Computed values

## FeCo9 (space group P-6m2)
MEAM (force field) results
lowest optical phonon at the zone centre (negative if imaginary): 45.01 cm⁻¹

## Hf2Ta3C5 (space group C2/m), under uniaxial strain of -1% in the [010] direction
PET-MAD-S 1.6 (machine-learned potential) results
energy relative to the unstrained cell: 2.240 meV/atom
uniaxial stress, positive in tension: -6.060 GPa

## Cd2SeTe (space group P3m1)
PBE+D3+U results
volume: 31.7 Å³/atom

## Mo4AlS8 (space group F-43m)
DFT-PBE results
largest spin moment on one atom: 0.000 μB

## Bi8Se3S (space group P3m1)
PET-OMAD-S (machine-learned potential) results
lowest optical phonon at the zone centre (negative if imaginary): 20.50 cm⁻¹

## Al6P2As3Sb (space group Cm), under uniaxial strain of -0.8% in the [001] direction
PBE+D3(BJ) results
calculated band gap: 1.30 eV

## ZnCdSn2O6 (space group R3)
DFT-PBE results
remark: doubtful
calculated band gap: 1.08 eV

## breithauptite (NiSb) (space group P63/mmc), +1% biaxial strain in the (0001) plane
MACE-MPA-0 (machine-learned potential) results
volume: 18.0 Å³/atom
experiment: unstrained NiSb (P63/mmc): volume 17.28 Å³/atom (diffraction)

## Cr3Te4 (space group C2/m)
LAK results
density of states within about 0.2 eV of the Fermi level: 0.269 states/eV per atom
spin polarisation near the Fermi level: 98.53 %
largest spin moment on one atom: 3.642 μB
experiment: ordered moment 2.68 μB (monoclinic, single crystal, for Cr, 3 K, field-dependent magnetization M(H))

## Mo2S3Se, freestanding sheet
HSE03 results
calculated smallest direct gap: 2.063 eV

## Ti3VO8 (space group C2/m), under +5.4% shear between [010] and [100]
DFT-PBE results
remark: doubtful
density of states within about 0.4 eV of the Fermi level: 0.277 states/eV per atom
spin polarisation near the Fermi level: 89.33 %

## omega-Ti
CHGNet 0.3.0 (machine-learned potential) results
bulk modulus: 67 GPa
experiment: bulk modulus 107 GPa (equation of state from high pressure-temperature diffraction)